Simulation summary

- 1T-TiS2 (space group P-3m1), +1% uniaxial strain along [0001]: r2SCAN+D3(BJ) lattice parameter a 3.401 Å, unit-cell edge length c 5.742 Å, crystal density 3.234 g/cm^3, average nearest-neighbor distance ⟨d$_{NN}$⟩ 2.416 Å, minimum distance from S to its nearest neighbors 2.416 Å, first-shell S bond distance (max.) 2.416 Å [lab value: unstrained TiS2 (C6, P-3m1): density 3.27 g/cm³; unstrained TiS2 (P-3m1): a = 3.409, c = 5.703 Å (powder X-ray diffraction)]